1. C54 TiSi2 [Fddd], V substituting for Ti, 8.33% V: PBE D(E) averaged from about 0.4 eV below to about 0.4 eV above EF 0.355 states/eV per atom
2. KI [Fm-3m], (001) surface, 7.0 Å film: PBEsol average nearest-neighbor distance ⟨dNN⟩ 3.465 Å, separation of the film's two opposite outermost atomic planes 3.614 Å, shortest interatomic contact 3.465 Å
3. ordered GeS0.5Se0.5 [P2_1/m], 2D sheet, number of layers: 1: HSE06@PBE calculated bandgap 1.71 eV [expt.: bulk GeS0.5Se0.5 (alloy, Pnma): band gap 1.38 eV (polarised absorption and photoreflectance)]
4. WMoB [P3m1], neutral W-on-Mo antisite, 27-atom cell: PBEsol D(E) averaged from about 0.4 eV below to about 0.4 eV above EF 0.395 states/eV per atom
5. LiVOS (11-20) surface [R3m], thickness t = 7.4 Å: PBEsol (remark: doubtful: the cells may differ in a second way, such as a distortion that only some of them made, so their differences needn't come from the stated change) average nearest-neighbor distance ⟨dNN⟩ 1.961 Å, separation of the film's two opposite outermost atomic planes 7.678 Å, shortest interatomic contact 1.787 Å
6. SnPbS2 (110) surface [P4/mmm], thickness t = 11.7 Å: PBEsol ionisation energy 4.24 eV
7. zinc-blende AlN (110) surface, thickness t = 9.3 Å: LAK electron affinity 2.70 eV [expt.: AlN (wurtzite, P63mc): electron affinity 1.9 eV (298 K)]
8. TiPdSi2 [Pmn21]: PW91 D(E) averaged from about 0.2 eV below to about 0.2 eV above EF 0.411 states/eV per atom
9. Hf2Zr2CN3 [Imm2], neutral hafnium vacancy (next to 2 C and 4 N), pure-element reservoirs, 32-atom supercell: PBEsol ΔEf 4.85 eV
10. Co2SiGe [P21]: vdW-DF-cx heat of formation -0.42 eV per atom
11. HfSnO4 (010) surface [Pnc2], thickness t = 7.3 Å: PBE electron affinity 5.32 eV
12. YScTa2O8 [P1]: PBEsol conduction-band effective mass 2.04 m0
13. phenacite-type Ge3N4 (0001) surface, thickness t = 6.1 Å: PBE0@PBE ionisation energy 7.38 eV
14. Ag2LiCl2Br [P3m1], neutral silver vacancy (next to 3 Br and 3 Cl), supercell size: 24 atoms: PBE+D3(BJ) (remark: doubtful) total spin magnetic moment of the cell 0.001 μ_B, largest on-site spin moment 0.000 μ_B
15. ordered Mg0.25Zn0.75O [Cm]: PBE lattice parameter a 21.79 Å, lattice parameter b 3.291 Å, lattice parameter c 5.676 Å
16. MoAlSi [P3_212]: PBEsol heat of formation -0.46 eV per atom